Calculated properties

crystal, symmetry, case, functional, remark, result, expt.
YPb3, "Pm-3m, No. 221", "(111) slab, thickness t = 17.0 Å", LDA (VWN), doubtful, density of electronic states g(E) within roughly 0.2 eV on either side of the Fermi level 0.754 states/eV per atom, -
zinc-blende GaN, F-43m, "(110) surface, 6.4 Å film", PBE0@PBE, -, EA 3.6 eV, GaN (P63mc): electron affinity 4.1 eV
Si3H, -, "neutral H vacancy in a sheet, 32-atom cell", GGA-PBEsol, -, calculated width of the largest electronic gap close to EF 0.276 eV; calculated E_LUMO − E_HOMO 0.276 eV, -
GaSe, P-6m2, "sheet, 1 layer", PBE+D3(BJ), -, ⟨dNN⟩ 2.469 Å; thickness d from the bottommost to the topmost atom 4.835 Å; unit cell dimension a 3.776 Å, -
GaAl2P3, "P3m1, No. 156", "neutral P_Ga, periodic cell with 24 atoms", GGA-PBEsol, -, mean outward NN displacement Δr around the defect 0.011 Å; maximum atomic displacement in the host lattice 0.032 Å, -
Ga3AsSb2, I-4m2, "(100) surface, 10.6 Å film", GGA-PBE, -, EA 4.1 eV, -
BiSbSeTe2, "R3m, No. 160", "2D sheet, number of layers: 3", PBE+D3(BJ), doubtful, EA 4.6 eV, -
Ge3C, "P-4m2, No. 115", "neutral V_Ge (next to 2 C and 2 Ge), periodic cell with 32 atoms", GFN1-xTB (tight binding), -, density of electronic states g(E) within roughly 0.4 eV on either side of the Fermi level 0.279 states/eV per atom, -
SiSn, F-43m, "neutral Li interstitial, 32-atom cell, Sn-rich", PET-OMat-S (machine-learned potential), -, energy of formation -0.2 eV, -
rock salt ScS, -, "(001) slab, thickness t = 12.9 Å", GGA-PBE, -, density of electronic states g(E) within roughly 0.2 eV on either side of the Fermi level 0.515 states/eV per atom, -
PtNiGe2, "P21/m, No. 11", "(010) slab, thickness t = 5.4 Å", SevenNet-0 (machine-learned potential), -, specific surface energy 1.0 J/m2, -
Y2Pd2Pb, "P4/mbm, No. 127", "(100) slab, thickness t = 3.9 Å", GGA-PBEsol, doubtful, density of electronic states g(E) within roughly 0.2 eV on either side of the Fermi level 0.758 states/eV per atom, -
PtNiGeSi, "P4mm, No. 99", -, PET-OMat-S (machine-learned potential), -, lowest Γ-point phonon frequency excluding acoustic modes (imaginary reported as negative) 114.7 1/cm, -
LiAlO2, Pna21, -, r²SCAN, -, calculated density 2.725 g/cm^3; ⟨dNN⟩ 1.812 Å; unit cell dimension a 5.259 Å; b-axis lattice constant 6.259 Å; c-axis length 4.881 Å; average bond length from Al to its 4 closest atoms 1.765 Å, "density 2.685 g/cm³ (β, orthorhombic), a = 5.28, b = 6.3, c = 4.9 Å (on the paper's own axes)"
Fe, Fm-3m, "(001) surface, 5.1 Å film", r²SCAN, doubtful, density of electronic states g(E) within roughly 0.2 eV on either side of the Fermi level 2.497 states/eV per atom, -
PbHgTe2, "R3m, No. 160", "2D sheet, number of layers: 3", SCAN, doubtful: the gap is so narrow that the bands may be inverted, harmonic mean of the directional hole effective masses 0.546 mₑ, -
Ru2PtNi, "Pmmm, No. 47", "(110) slab, thickness t = 4.3 Å", optB86b-vdW, -, workfunction 5.5 eV, -
ScCdInO4, "R3m, No. 160", -, MACE-MPA-0 (machine-learned potential), -, formation energy from the elements -2.2 eV atom⁻¹, -
GeSiO4, "P2/c, No. 13", "(001) slab, thickness t = 7.0 Å", HSE06@PBE, -, calculated min. direct gap 4.800 eV, -
CaMg2, P63/mmc, "neutral Ca-on-Mg antisite (12-fold site), 36-atom cell", r²SCAN, -, density of electronic states g(E) within roughly 0.4 eV on either side of the Fermi level 0.624 states/eV per atom, -
Mg3ZnO4, "P4/mmm, No. 123", "(110) slab, thickness t = 4.2 Å", GGA-PBEsol, -, specific surface energy 0.9 J/m2, -
hexagonal La2O3, P-3m1, "(11-20) surface, 7.8 Å film", vdW-DF2, -, EA 1.2 eV, La2O3 (P-3m1): electron affinity 1.9 eV
ScSn3, "P63/mmc, No. 194", -, LDA, -, density of electronic states g(E) within roughly 0.2 eV on either side of the Fermi level 0.599 states/eV per atom, -
Si3GeO8, C2, "neutral Si vacancy (site 2 of 2), 24-atom cell, from the pure elements", MACE-MPA-0 (machine-learned potential), -, energy of formation 16.0 eV, -
PbSnS2, -, 2D sheet, r²SCAN, doubtful, ionization energy 4.1 eV, -
SiO2, "P1, No. 1", "neutral V_O (site 4 of 8), supercell of 24 atoms, under silicon-rich conditions", PET-OMAD-S+D3(BJ) (machine-learned potential), -, energy of formation 1.4 eV, -
Ta2Se5, "C2/m, No. 12", -, vdW-DF-cx, -, formation energy from the elements -0.6 eV atom⁻¹, -
In3GaN4, "P3m1, No. 156", "S_N (site 4 of 4), 1 of 16 replaced", LDA, -, calculated E_LUMO − E_HOMO 0.000 eV, -
In3GaO6, "R3, No. 146", "Pb_In (site 3 of 3), 1 of 12 replaced", LDA, doubtful: it includes the strain energy of another functional's geometry, substitution energy 2.0 eV, -
Ti2SiTe6, C2/m, -, PET-OMat-S (machine-learned potential), -, isotropic shear modulus μ (Hill approximation) 11.36 GPa; modulus of elasticity (Hill average) 28.50 GPa, -
Pd2Se2TeS, "P21, No. 4", -, GGA-PBEsol, doubtful, electron effective mass m* 0.40 mₑ, -
CoPdNi, P3m1, "(11-20) surface, 5.2 Å film", RPBE, -, workfunction 4.1 eV, -